Formula; Symmetry; System; measured; Method; Remark; Result
CaMgTa2N4; I-4m2; under biaxial strain of -1.5% in the (001) plane; -; PET-OMat-S (machine-learned potential); -; "energy relative to the unstrained cell 9.212 meV/atom; mean in-plane stress, positive in tension -9.211 GPa"
SnTe; P63/mmc; -; -; SevenNet-l3i5 (machine-learned potential); doubtful: it includes the strain energy of another functional's geometry; energy relative to the Cmcm structure 11.32 meV/atom
In8P3As5; Pm; under biaxial strain of +1% in the (001) plane; -; DFT (PBEsol); -; "energy relative to the unstrained cell 1.909 meV/atom; mean in-plane stress, positive in tension 1.101 GPa"
MnCr2O4; C2/m; -; MnCr2O4 (Fd-3m): volume 10.72 Å³/atom (diffraction); DFT (PBEsol); -; volume 10.3 Å³ per atom
YSc2GaN4; I4/mmm; -; -; MACE-MPA-0 (machine-learned potential); -; bulk modulus 176 GPa
BeCd2MgSe4; Pmm2; -; -; PET-OMat-S (machine-learned potential); -; lowest optical phonon at the zone centre (negative if imaginary) 44.80 cm⁻¹
Sb2Se2Te; R-3m; -; -; HSE03; -; theoretical smallest direct gap 0.429 eV
ZrHfSi4; P2/c; -; -; SevenNet-0 (machine-learned potential); -; energy of formation -0.57 eV per atom
HgZnSSe; R3m; -; -; DFT (PBEsol); -; volume 23.8 Å³ per atom
B2 GdCd; -; -; -; PET-OMat-S (machine-learned potential); without LO-TO splitting; top optical phonon 104 cm⁻¹
vacancy-ordered double perovskite Cs2PbCl6; Fm-3m; -; volume 31.39 Å³/atom (diffraction); DFT (r2SCAN); -; volume 32.6 Å³ per atom
YScInN3; C2/m; at a pressure of 8 GPa; -; DFT (PBEsol); -; hole mass (harmonic mean over directions) 0.551 m_e
GaS; R-3m; -1% uniaxial strain along [1-100]; -; PBE+D3(BJ); -; lowest optical phonon at the zone centre (negative if imaginary) 70.02 cm⁻¹
Zn2SnGeO6; R3; +2.25% biaxial strain in the (0001) plane; -; GLLB-SC; doubtful; hole mass (harmonic mean over directions) 3.525 m_e
ScIn2GaN4; P3m1; -1.2% biaxial strain in the (0001) plane; -; hybrid DFT (HSE06); -; theoretical band gap 1.83 eV
Ga5P4As; I-4m2; -; -; GFN1-xTB (tight binding); -; volume 22.8 Å³ per atom
CuZnSe2; R3m; -1% biaxial strain in the (0001) plane; -; DFT (PBE); -; "density of states within about 0.2 eV of the Fermi level 0.509 states/eV per atom; mean Fermi velocity 4.214 10⁵ m/s; energy relative to the unstrained cell 1.441 meV/atom; mean in-plane stress, positive in tension -1.069 GPa"
HfPtS4; P3m1; cell parameters taken from HfSnS4; -; r²SCAN+rVV10; -; theoretical band gap 1.34 eV
Ti3TaSi4; Pmmm; -; -; DFT (r2SCAN); -; energy of formation -0.45 eV per atom
SnSi4C5; R3m; -1.5% [11-20] uniaxial strain; -; PET-OMat-S (machine-learned potential); -; "energy relative to the unstrained cell 3.074 meV/atom; uniaxial stress, positive in tension -5.733 GPa"
WMoSe2Te2; P-6m2; under biaxial strain of +1.2% in the (0001) plane; -; PBE+D3(BJ); -; strain normal to the (0001) plane -0.496 %
CoPtBr4; -; nanosheet; -; DFT (PBEsol); -; work function 4.93 eV
cubic perovskite RbNiF3; -; -; RbNiF3 (P63/mmc): Debye temperature 325 K (single crystal, calorimetric, low temperature, lattice part after subtracting calculated spin-wave specific heat, ac calorimetry); SevenNet-l3i5 (machine-learned potential); -; elastic Debye temperature 409.8 K
PbCdS2O6; Pm; -; -; PBE0@PBE; -; theoretical smallest direct gap 5.384 eV